Task: estimate the r²SCAN result for RhB [P$\bar{6}$m2, no. 187].
Answer: crystallographic density D$_{x}$ 9.10 g/cm³, decomposition energy (negative if stable) 153 meV/atom, E$_{coh}$ 6.10 eV atom⁻¹ and DOS(E$_{F}$) 0.35 per eV per atom

Q: What does r²SCAN give for the (100) facet of Pt$_{5}$Si$_{2}$ [C2/c, no. 15]?
A: The E$_{vac}$ − E$_{F}$ is 5.05 eV.

Q: What does GGA-PBE give for the (110) facet of NiPtAl$_{2}$ [Fm$\bar{3}$m, no. 225]?
A: The PBE adsorption energy E$_{ads}$ of Cl is -0.96 eV, the energy of adsorption of OH calculated with the Perdew–Burke–Ernzerhof functional is -0.83 eV and the E$_{ads}$(Cl) − E$_{ads}$(OH) from PBE is -0.14 eV.

Task: estimate the HSE result for ScTaN$_{2}$ [P6$_{3}$/mmc, no. 194].
Answer: calculated energy band gap 0.16 eV

Task: estimate the r²SCAN result for Y2O2Se [P-3m1].
Answer: ΔE$_{f}$ -3.42 eV atom⁻¹

Q: What does our DFT code (LDA) give for ⅓ H + ⅓ I + ⅓ OCH3 on Si(111) at −1.5% strain (remark: counted from the hydrogen-terminated face)?
A: The induced surface stress is -0.114 N/m.

In the lab, As2S3 (orpiment, P21/c) shows a density of 3.48 g/cm³. In the lab, As2S3 (phase not stated) shows a cohesive energy of 3.32 eV per atom (heats of formation).
Task: estimate the r2SCAN+rVV10 result for anorpiment (As2S3) [P-1].
Answer: crystallographic density D$_{x}$ 3.31 g/cm³, decomposition energy (negative if stable) 6 meV/atom and E$_{coh}$ 3.24 eV atom⁻¹

Task: estimate the r²SCAN result for the (001) facet of Ca$_{2}$YMg$_{4}$Ge$_{4}$ [Immm, no. 71].
Answer: specific surface energy 0.81 J/m2

Task: estimate the DD-r2SCANH with spin-orbit coupling result for CsSbF6 [R-3].
Answer: calculated energy band gap 11.75 eV

Experimentally, PbO (tetragonal alpha-PbO, P4/nmm) has a band gap of 1.9 eV (optical measurement).
Q: What does HSE give for PbO [P6$_{3}$mc, no. 186]?
A: The calculated energy band gap is 2.23 eV.

Q: What does GGA-PBE give for the (10$\bar{1}$0) facet of La$_{5}$Pb$_{3}$Se [P6$_{3}$/mcm, no. 193]?
A: The specific surface energy is 0.79 J/m2.

Q: What does r2SCAN+rVV10 give for Bi$_{5}$NbO$_{8}$(AsO$_{4}$)$_{2}$ [P2, no. 3]?
A: The crystallographic density D$_{x}$ is 8.07 g/cm³, the decomposition energy (negative if stable) is 26 meV/atom and the E$_{coh}$ is 4.57 eV atom⁻¹.

Task: estimate the VASP (LDA) result for cadmium ejected from its lattice site in InSb under an applied strain of +1%.
Answer: activation barrier for pair recombination 0.248 eV and relaxation volume per defect pair -19.8 Å3

Task: estimate the r2SCAN+rVV10 result for the (0001) facet of CsPt$_{2}$Pb [P6$_{3}$/mmc, no. 194].
Answer: specific surface energy 0.35 J/m2

Task: estimate the VASP (mBJ) result for In4P3Sb at −1% strain.
Answer: log10 of the direct Auger recombination coefficient for electrons -30.50 cm⁶/s, log₁₀ C$_{p}$ (direct Auger) -28.45 cm⁶/s and min(E$_{X}$, E$_{L}$) − E$_{Γ}$ 0.742 eV

Q: What does r²SCAN give for Zn$_{3}$S$_{2}$F$_{2}$ [Cm, no. 8]?
A: The ΔE$_{f}$ is -1.55 eV atom⁻¹.

Task: estimate the GGA-PBE result for YScNi [P-62m].
Answer: ΔE$_{f}$ -0.33 eV atom⁻¹

Task: estimate the GGA-PBE result for LaScRu4 [P-3m1].
Answer: mean atomic volume 17.7 Å³/atom

Task: estimate the r²SCAN result for LaRuPO [P4/nmm, no. 129].
Answer: ΔE$_{f}$ -2.25 eV atom⁻¹

Task: estimate the a learned potential, on slabs that it relaxed and DFT didn't result for SrZrF$_{6}$ [Cmme, no. 67].
Answer: area-weighted surface energy of the Wulff shape (MLIP-relaxed slabs, no DFT relaxation) 0.55 J/m2, relative area of the predominant {hkl} family on the equilibrium crystal shape (ECS), from MLIP-optimized slabs without DFT reoptimization 33 %, equilibrium crystal shape (ECS) flatness (slabs relaxed by ML potential, not DFT) 1.39, equilibrium crystal shape (ECS) elongation from MLFF-relaxed slabs without DFT relaxation 1.06 and equilibrium morphology sphericity (slabs optimised by ML potential, not by DFT) 0.92

Q: What does VASP (PBEsol, Makov-Payne) give for Ta–V$_{O}$–La complex (threefold O site) in HfO$_{2}$ at Δμ(O) = −1 eV?
A: The thermal trap depth (1st electron) is 1.46 eV, the optical trap depth of the first electron is 2.56 eV, the effective correlation energy U is 0.323 eV and the binding energy (BE) is 1.07 eV.

Task: estimate the r2SCAN, with faces that a learned potential relaxed and DFT didn't result for BaCu2S2 [I4/mmm].
Answer: formation energy of a 5 nm nanoparticle from MLIP-relaxed slabs (no DFT relaxation) -1.012 eV atom⁻¹

Q: What does HSE give for La$_{3}$O$_{4}$I [P4/mmm, no. 123]?
A: The calculated smallest direct band-gap energy E$_{g}$,dir is 4.02 eV.

Task: estimate the r²SCAN result for BaB$_{4}$O$_{7}$ [P2$_{1}$2$_{1}$2, no. 18].
Answer: total magnetic moment per atom 0.00 μB/atom